When Ni6MoO12 (space group R-3, rhombohedral) is calculated with PBE+U, the enthalpy of formation is -1.0 eV per atom.

When an isolated sheet of Bi2Te3 (bismuth(III) telluride) is calculated with LDA+SOC, the calculated minimum direct energy gap is 0.394 eV.

When ZrGeN2 (space group R-3m, rhombohedral) is calculated with MACE-MPA-0 (machine-learned potential), the isotropic shear modulus μ (Hill approximation) is 42.35 GPa, the Hill-averaged Young's modulus is 116.1 GPa, the C11 is 279.5 GPa, the C12 is 99.84 GPa, the C13 is 85.83 GPa and the C33 is 243.2 GPa.

We ran PW91+U on ZnCdNi4O8 (space group F-43m, cubic) (ferromagnetic configuration) and found that its atomic volume is 11 Å^3/atom.

We ran PW91 on Hg2Mg3S4Se (space group R3m) (-1% biaxial strain in the (0001) plane) and found that its hole effective mass mh* harmonically averaged over directions is 0.249 mₑ, its E_strained − E_unstrained is 1.462 meV atom⁻¹ and its half-trace of the in-plane stress tensor (compression negative) is -0.904 GPa.

We ran GGA-PBE on RuCo2NiSi8 (space group R3m, rhombohedral) (uniaxial strain ∥ [0001]: -1%) and found that its D(E) averaged from about 0.4 eV below to about 0.4 eV above EF is 0.328 states/eV per atom, its E_strained − E_unstrained is 1.004 meV atom⁻¹ and its uniaxial stress (+ tensile, − compressive) is -2.241 GPa.

When Hf2ZrTiO8 (space group P-4m2, tetragonal) ((001)-plane biaxial strain: +2.4%, cell clamped out of plane) is calculated with PBE0, the calculated E_gap is 4.4 eV.

We ran PET-MAD-S 1.6 (machine-learned potential) on Ti3MoSi3Ge (space group Pm, monoclinic) ((001) in-plane biaxial strain of +2%) and found that its E_strained − E_unstrained is 7.171 meV atom⁻¹ and its half-trace of the in-plane stress tensor (compression negative) is 3.668 GPa.

We ran vdW-DF2 on 2H-copper gallium oxide and found that its bulk modulus B0 is 118 GPa. When CuGaO2 (delafossite, R-3m) is measured, the bulk modulus is 202 GPa (powder).

When Ag3Co (space group Imm2, orthorhombic) (in the Ru3Co lattice) is calculated with GGA-PBEsol, the net magnetic moment μ is 0.3 μ_B/atom.

When K2TaNbO6 (space group R3m, rhombohedral) ((0001)-plane biaxial strain: +2.25%, cell clamped out of plane) is calculated with GGA-PBE, the E_strained − E_unstrained is 10.85 meV atom⁻¹ and the half-trace of the in-plane stress tensor (compression negative) is 5.742 GPa.

We ran GGA-PBEsol on cotunnite (PbCl2) (space group Pnma) (-1.6% uniaxial strain along [100]) and found that its lowest zone-centre optic mode frequency (negative when imaginary) is 23.94 1/cm, its average high-frequency dielectric constant is 5.231 and its orientationally averaged refractive index in the long-wavelength limit is 2.287. Measurements on unstrained PbCl2 (Pnma) find an electronic permittivity of 4.5 (square of refractive index) and a refractive index of 2.199 (298 K).

We ran GGA-PBE on InGaAl2O6 (space group R3, rhombohedral) and found that its enthalpy of formation is -2.3 eV per atom.

When AlBN2 (space group Amm2, orthorhombic) (at 0.5 GPa) is calculated with DFT-LDA, the calculated E_gap is 2.6 eV.

When trigonal platinum dibismuthide (space group P31m, trigonal) is calculated with PET-MAD-S 1.6 (machine-learned potential), the enthalpy of formation is -0.2 eV per atom.

When zincblende indium(III) phosphide is calculated with GGA-PBE, the atomic volume is 26 Å^3/atom. Measurements on it find a volume of 25.03 Å³/atom (diffraction).

When Janus SnSSe (space group P3m1, trigonal) is calculated with PBE+D3(BJ), the length of lattice vector a is 3.749 Å, the c is 5.898 Å, the calculated density is 5.315 g/cc and the average nearest-neighbor distance is 2.640 Å.

When Li2AgSn2 (space group I4_1/amd, tetragonal) is calculated with GGA-PBE, the atomic volume is 22 Å^3/atom.

When LiCr2Ga3O8 (space group R3m, rhombohedral) is calculated with r²SCAN, the net magnetic moment μ is 0.4 μ_B/atom.

We ran GGA-PBEsol on rock-salt TiN (space group Fm-3m) and found that its D(E) averaged from about 0.2 eV below to about 0.2 eV above EF is 0.403 states/eV per atom.

We ran PET-OMAD-S (machine-learned potential) on NiAuSn8 (space group C222, orthorhombic) (uniaxial strain ∥ [001]: +1.5%) and found that its atomic volume is 24 Å^3/atom.

When Ga2S3 (gallium sesquisulfide) (space group R-3c, rhombohedral) (in the In2S3 lattice) is calculated with GGA-PBEsol, the lowest zone-centre optic mode frequency (negative when imaginary) is -51.18 1/cm.

When Mo3WSe8 (space group Imm2, orthorhombic) is calculated with DFT-LDA (remark: doubtful), the me* is 0.61 mₑ.

We ran PBE0@PBE on Cs2Zn2Cl3Br3 (space group P-6m2, hexagonal) ((10-10) in-plane biaxial strain of -1.2%) and found that its calculated minimum direct energy gap is 5.519 eV.

When CoNi3Si8 (space group Pmmm, orthorhombic) is calculated with GGA-PBE, the atomic volume is 13 Å^3/atom.

When In3AlN4 (space group C2/m, monoclinic) (uniaxial strain ∥ [001]: +2%) is calculated with GGA-PBEsol, the length of lattice vector a is 10.11 Å, the lattice constant b is 4.522 Å, the c is 9.206 Å, the calculated density is 7.598 g/cc, the average nearest-neighbor distance is 2.170 Å and the smallest first-neighbour distance of aluminum is 2.090 Å.

When SnSi4Ge5 (space group R3m, rhombohedral) ((10-10) in-plane biaxial strain of -1%) is calculated with GGA-PBEsol, the c is 48.60 Å, the calculated density is 4.433 g/cc, the average nearest-neighbor distance is 2.399 Å, the smallest first-neighbour distance of tin is 2.532 Å, the longest Sn–neighbour distance in the first coordination sphere is 2.614 Å and the (10-10) out-of-plane strain is 0.633 %.

We ran revTPSS on a sheet of WMoO6 (+1.5% uniaxial strain along a shortest lattice vector, other dimensions held) (remark: doubtful) and found that its ionization potential (IP) is 8.1 eV.

We ran vdW-DF-cx on Co2RhNiP2 (space group P-62m, hexagonal) (at 5 GPa) and found that its maximum local spin moment is 0.139 Bohr magnetons.

When LaNi2 (space group Fd-3m, cubic) (in the HfNi2 lattice) is calculated with GGA-PBEsol, the lowest zone-centre optic mode frequency (negative when imaginary) is 144.9 1/cm.

We ran r²SCAN on Zn2Bi (space group P6/mmm, hexagonal) and found that its atomic volume is 21 Å^3/atom.

When NaLiSe2 (space group P-3m1) is calculated with r²SCAN, the enthalpy of formation is -1.0 eV per atom.